DFT results

crystal; space group; functional; V/N [Å^3/atom]; experimental value
Ca2 Fe2 K1 La2 O12 Sb1 Ti1; P21, monoclinic; r2SCAN meta-GGA; 12.9; -
CaSc2O4 (calcium scandium oxide); Pnma, orthorhombic; r2SCAN meta-GGA; 11.7; volume = 11.80 Å³/atom (diffraction)
Ga3 Ho6 Ni13; P-3m1, trigonal; r2SCAN meta-GGA; 14.8; -
RbSr3Cu11CoO16; Cm; HSE06 hybrid DFT; 14.2; -
Co3 Pa3 Sb4; I-43d, cubic; r2SCAN meta-GGA; 20.2; -
Al6 Ca5 O24 V4; I4122, tetragonal; HSE06 hybrid DFT; 11.4; -
Ge3 Ta5; I4/mcm, tetragonal; r2SCAN meta-GGA; 16.5; -
delafossite SmCuO2; -; r2SCAN meta-GGA; 16.5; volume = 16.51 Å³/atom (diffraction)
(VO)2(SO4)2·H2O; P-1, triclinic; r2SCAN+U+rVV10; 12.1; -
chalcopyrite lithium indium ditelluride; I-42d, tetragonal; r2SCAN meta-GGA; 33.4; -
PrNi9Si2; I41/amd; r2SCAN meta-GGA; 12.2; -
Li3 S1 Si1; R-3m, rhombohedral; r2SCAN meta-GGA; 16.0; -